First-principles data

Crystal  Symmetry  Case  expt.  Theory  V/N [A^3/atom]
MgCdS2  No. 122  -  -  optPBE-vdW  25
Sc2AgSi2  P4/mbm  -  -  DFT-PBEsol  17
CaSn3Se4  Pm-3m  -  -  DFT-r2SCAN  27
MgTaNi2  P4/mmm  -  -  DFT-PBEsol  15
Hf2N2S  Immm  -  -  DFT-PBEsol  16
Sc3RuLiAg  No. 139  -  -  DFT-PBEsol  18
AgCdVSO3  No. 1  -  -  DFT-r2SCAN  18
HgCdZn2Se4  No. 25  -  -  DFT (LDA)  25
VS  No. 62  under biaxial strain of -0.5% in the (001) plane  unstrained VS (Pnma): volume = 14.11 Å³/atom (diffraction)  DFT-r2SCAN  13
CrVO4-type GaPO4  No. 63  -  GaPO4 (P3121): volume = 12.60 Å³/atom (173 K, diffraction)  DFT-r2SCAN  10
half-Heusler TiPtGe  F-43m  -  -  SCAN+rVV10  17
LiNbO3  No. 99  -  LiNbO3 (R3c): volume = 10.62 Å³/atom (diffraction)  DFT-HSE06  12